Computed values

| Crystal | Symmetry | System | Method | Remark | Result | experiment |
|---|---|---|---|---|---|---|
| TiWC (titanium tungsten carbide) | P3m1 | - | MACE-MPA-0 (machine-learned potential) | - | B0 262 GPa | - |
| α-germanium selenide | Pnma | -0.8% equibiaxial strain in (100) | rev-vdW-DF2 | - | calculated energy gap 0.48 eV | unstrained GeSe (orthorhombic, Pnma): band gap = 1.14 eV (single crystal) |
| 2H-niobium disulfide | - | at 6 GPa | PBE+D3(BJ) | - | volume per atom 17.2 Å³/atom | - |
| Zn4SSe3 | P1 | Cm ordering, 42% unlike pairs | Stillinger-Weber (force field) | - | volume per atom 22.1 Å³/atom | - |
| HfZrO4 (HZO) | Cmmm | uniaxial [001] strain of +2% | PET-OMAD-S+D3(BJ) (machine-learned potential) | - | volume per atom 12.5 Å³/atom | - |
| diamond cubic lead | - | - | LAK | - | density of electronic states g(E) within roughly 0.2 eV on either side of the Fermi level 0.309 states/eV per atom; average vF 7.538 10⁵ m/s | - |
| BiInSe2Te | - | 2D sheet, in-plane strain: +0.5%, biaxial | PBE0@PBE | doubtful | E_vac − E_VBM 6.43 eV | - |
| Pt3RhAl4 intermetallic | R3 | - | GGA-PBE | - | density of electronic states g(E) within roughly 0.2 eV on either side of the Fermi level 0.465 states/eV per atom | - |
| Ag2PbAsI | P3m1 | - | GGA-PBEsol | - | c13 29.10 GPa; c33 52.50 GPa; c44 12.70 GPa; Poisson's ratio (Hill) 0.348; longitudinal wave speed cL in a polycrystal 2.742 km s⁻¹; transverse elastic wave velocity in the polycrystal 1.323 km s⁻¹ | - |
| Ag2CuLaCl6 | Fm-3m | at 2 GPa | PBE+D3 | doubtful | density of electronic states g(E) within roughly 0.2 eV on either side of the Fermi level 0.325 states/eV per atom | - |
| In2TeS | R-3m | at 1 GPa | GGA-PBE | - | density of electronic states g(E) within roughly 0.2 eV on either side of the Fermi level 0.508 states/eV per atom; average vF 6.979 10⁵ m/s | - |
| TiO2 | P3221 | on the lattice of GeO2 | GGA-PBEsol | doubtful | orientationally averaged effective hole mass (harmonic average) 1.735 mₑ | unstrained TiO2 (anatase, I41/amd): hole mass = 0.8 m_e |
| Zr3TiN2 | Pm | - | PET-MAD-S 1.6 (machine-learned potential) | - | lowest zone-centre optic mode frequency (negative when imaginary) 68.26 1/cm | - |
| cubic ZrO2 | Fm-3m | - | GGA-PBEsol | - | mass density 6.314 g cm⁻³ | density = 5.9 g/cm³ (cubic, stabilised with CaO) |
| TaMoS4 (tantalum molybdenum sulfide) | - | 2D sheet, in-plane strain: +1.6%, biaxial | r²SCAN | - | calculated energy gap 0.00 eV | - |
| SnSi4C2Ge3 | Cm | -1% equibiaxial strain in (001) | GGA-PBEsol | - | density of electronic states g(E) within roughly 0.2 eV on either side of the Fermi level 0.080 states/eV per atom; E_strained − E_unstrained 2.285 meV per atom; avg. in-plane stress (+ = tension) -2.086 GPa | - |
| Cd4Zn2S5Te | P3m1 | - | Stillinger-Weber (force field) | - | c44 32.81 GPa; Poisson's ratio (Hill) 0.276; longitudinal wave speed cL in a polycrystal 5.037 km s⁻¹; transverse elastic wave velocity in the polycrystal 2.801 km s⁻¹; Debye temperature from elastic constants 319.7 K | - |
| InGa2As2Sb | I-4m2 | - | GGA-PBEsol | - | E_form -0.18 eV per atom | - |
| Fe7NiB4 (iron nickel boride) | Amm2 | - | GGA-PBE | - | volume per atom 9.0 Å³/atom | - |
| BaPbZrHfO6 | Pmm2 | - | GGA-PBE | - | E_form -3.07 eV per atom | - |
| GeBi2SeTe3 | - | sheet | GLLB-SC | - | calculated energy gap 0.61 eV | - |
| IrWO5 (iridium tungsten oxide) | Amm2 | uniaxial [010] strain of -2% | GGA-PBEsol | - | volume per atom 12.8 Å³/atom | - |
| natisite-type lithium titanium silicate | - | +1.5% equibiaxial strain in (001) | GGA-PBEsol | - | a 6.530 angstrom; c lattice constant 4.290 angstrom; mass density 3.083 g cm⁻³; nearest-neighbor distance averaged over all atoms 1.749 angstrom; shortest bond length from Si to its first coordination sphere 1.644 angstrom; first-shell Si bond distance (max.) 1.644 angstrom | unstrained Li2TiSiO5 (P4/nmm): a = 6.438, c = 4.4 Å (X-ray powder diffraction) |
| Mn3AlC (manganese aluminum carbide) | Pm-3m | at 10 GPa | r²SCAN | - | total magnetic moment per atom 1.71 μB per atom | Mn3AlC (Pm-3m): net moment = 0.72 μB/atom (extrapolated to 0 K, from the saturation magnetisation, on an induction-melted alloy) |